First-principles data

## FrYSe2 (space group R-3m)
DFT (r2SCAN) results
remark: without LO-TO splitting
highest Γ-point phonon frequency: 202 cm-1

## B4NAs3 (space group Pmm2)
GFN1-xTB (tight binding) results
remark: without LO-TO splitting
highest Γ-point phonon frequency: 824 cm-1

## NaLu2NbO6 (space group R3)
hybrid DFT (HSE06) results
min. optical phonon freq. at Γ (imag. as negative): 105.1 cm-1

## ordered In0.75Al0.25As (space group P3m1)
DFT (r2SCAN) results
ΔEf: -0.4 eV/atom

## Ag3SeF (space group R3)
r2SCAN+D3(BJ) results
average electron effective mass: 0.51 m0

## cubic BiAgCs2Br6, 2 GPa
DFT (r2SCAN) results
computed minimum vertical band gap: 2.686 eV
measured: BiAgCs2Br6 (Fm-3m): smallest direct gap = 2.5 eV (film, optical absorption)

## Sn4CGe3 (space group Amm2)
hybrid DFT (HSE06) results
ΔEf: 0.6 eV/atom

## CuLuO2 (space group R-3m)
DFT (r2SCAN) results
ΔEf: -2.6 eV/atom

## BiCo2Zr2Sb (space group P-4m2), (1,1) superlattice
vdW-DF2 results
ΔEf: -0.5 eV/atom

## ordered Mg0.75Hg0.25S (space group P-43m), under uniaxial strain of -1.5% in the [001] direction
DFT (r2SCAN) results
volume per atom: 23 Å³/atom

## ScAu4 (space group I4/m), +2.4% uniaxial strain along [110], other dimensions held
DFT (r2SCAN) results
min. optical phonon freq. at Γ (imag. as negative): 65.20 cm-1

## ordered LaCr2Si0.5Ge1.5C (space group I4mm)
DFT-PBEsol results
ΔEf: -0.4 eV/atom

## InAl3As3Bi (space group P3m1)
DFT-PBEsol results
Hill shear modulus: 27.33 GPa
Hill Young's modulus EH: 70.85 GPa
elastic stiffness constant C11: 96.18 GPa
elastic stiffness constant C12: 44.18 GPa
elastic stiffness constant C13: 31.10 GPa
elastic stiffness constant C33: 116.9 GPa

## ordered In0.25Ga0.5Al0.25Sb (space group I-42m)
DFT (r2SCAN) results
average electron effective mass: 0.04 m0

## GaIn2Ag3O6 (space group C2/m)
WC results
remark: doubtful: it includes the strain energy of another functional's geometry
mixing enthalpy with respect to R-3m AgInO2 and R-3m AgGaO2: 11.17 meV per atom

## V2TiO4 (space group Imma)
MACE-MPA-0 (machine-learned potential) results
remark: doubtful
bulk modulus B: 168 GPa

## ordered BeMgSe1.5S0.5 (space group Cm)
DFT (r2SCAN) results
remark: without LO-TO splitting
highest Γ-point phonon frequency: 514 cm-1

## stannite SnHgCu2Se4 (space group I-42m)
SG4 results
computed band gap: 0.0 eV
measured: band gap = 0.17 eV (tetragonal)

## HgSnS2 (space group P-3m1)
TASK results
average electron effective mass: 0.41 m0

## InTi2LuC (space group P4/mmm)
PET-OMat-S (machine-learned potential) results
Hill shear modulus: 84.95 GPa
Hill Young's modulus EH: 206.0 GPa
elastic stiffness constant C11: 261.0 GPa
elastic stiffness constant C12: 73.94 GPa
elastic stiffness constant C13: 41.50 GPa
elastic stiffness constant C33: 243.4 GPa

## BaPdTe (space group Cmcm)
hybrid DFT (HSE06) results
computed band gap: 0.7 eV

## ordered Mg0.4Hg0.4Zn0.2S (space group Cm)
DFT-PBEsol results
average electron effective mass: 0.16 m0

## WVZr4N6 (space group C2/m)
hybrid DFT (HSE06) results
remark: not the ground state
computed band gap: 0.0 eV

## Sr2CaInN (space group P4/mmm)
MS-PBEl results
ΔEf: -0.5 eV/atom